Calculated properties

[r2SCAN meta-GGA] Zr3PtPd2Al3 in P31m, Cu substituting for Pd, 1 in 6: a-axis lattice constant = 6.751 Å, unit-cell parameter c = 4.010 Å, ⟨d⟩ from the doped site to its 9 NNs = 2.740 Å, per-atom volume change ΔV/V_0 = -0.782 %
[r2SCAN meta-GGA] Y2Ir2O7 (yttrium iridate) in Fd-3m, In_Ir defect, 1 in 8: a-axis lattice constant = 10.20 Å, ⟨d⟩ from the doped site to its 6 NNs = 2.137 Å, per-atom volume change ΔV/V_0 = 1.387 %
[r2SCAN meta-GGA] YbNi2Ge2 in I4/mmm: a-axis lattice constant = 4.014 Å, unit-cell parameter c = 9.874 Å [lab value: a = 4.001, c = 9.733 Å (tetragonal ThCr2Si2-type)]
[r2SCAN meta-GGA] ZnGeO3 in Pnma, P substituting for Zn, 25% P: a-axis lattice constant = 5.513 Å, b-axis lattice constant = 7.249 Å, unit-cell parameter c = 5.177 Å, ⟨d⟩ from the doped site to its 4 NNs = 1.913 Å